Pt3Zn3Ga2 in Pm was studied in PBE, where its volume equals 15.2 Å³ per atom.
ScYN2 in P3m1 was studied in SevenNet-0 (machine-learned potential), where its volume equals 15.6 Å³ per atom.
BaPbZr2O6 in Pmm2 was studied in PBE, where its volume equals 15.1 Å³ per atom.
PbGe2Se3 in P-3m1 (+1.6% (0001) biaxial strain) was studied in LDA, where its volume equals 23.4 Å³ per atom.
Within rev-vdW-DF2, ordered GeS0.25Se0.75 in Pm (-1% axial strain in the [001] direction) is found to have a volume of 22.7 Å³ per atom.
CoNiGeSi in P21 (+2% uniaxial strain along [010]) was studied in PET-MAD-S 1.6 (machine-learned potential), where its volume equals 11.6 Å³ per atom.
Within PBEsol, Na4SeSO8 in F222 (-2.4% axial strain in the [100] direction) is found to have a volume of 13.2 Å³ per atom.
Within PET-OMat-S (machine-learned potential), CrVO4 in P-421m (+2.4% biaxial strain in the (100) plane) is found to have a volume of 10.5 Å³ per atom. When unstrained CrVO4 (Cmcm) is measured, the volume is 11.38 Å³/atom (diffraction).
SnGe in F-43m was studied in LDA, where its volume equals 27.8 Å³ per atom.
Within PBEsol, Ni2AsBi in P-6m2 is found to have a volume of 16.4 Å³ per atom.
Within Stillinger-Weber (force field), ZnS in P63mc is found to have a volume of 19.8 Å³ per atom. When ZnS (4-layer polytype, P63mc) is measured, the volume is 19.81 Å³/atom (diffraction).
Within MACE-MPA-0+D3(BJ) (machine-learned potential), Ga4Te2SeS in P3m1 is found to have a volume of 26.2 Å³ per atom.
Within EAM (force field), CoNi2Cu3 in Cm is found to have a volume of 11.8 Å³ per atom.
Pb2AsTaO6 in Amm2 (-1% axial strain in the [001] direction) was studied in PBEsol, where its volume equals 14.5 Å³ per atom.
Within PBEsol, hexagonal diamond Si is found to have a volume of 20.1 Å³ per atom. When Si (Fd-3m) is measured, the volume is 20.02 Å³/atom (diffraction).
SrAuAs in P6_3/mmc (-1.5% (10-10) biaxial strain) was studied in PBE, where its volume equals 24.9 Å³ per atom.